Computed values

PtZn₂Ge (P6₃/mmc, No. 194)
functional: HSE06
computed band gap: 0.00 eV

LiNbO3-type lithium tantalate, +1% axial strain in the [11̄00] direction
functional: HSE06
computed band gap: 5.28 eV
observed: unstrained LiTaO3 (R3c): band gap 4.8 eV (powder, UV-vis diffuse reflectance)

ZrRuSi (P-62m)
functional: MVS
computed band gap: 0.00 eV
observed: band gap 0 eV (Fe2P type, a metal, no gap)

UIr₂ (Fd3̄m, No. 227)
functional: PBEsol
computed band gap: 0.00 eV
observed: band gap 0 eV (a metal, no gap)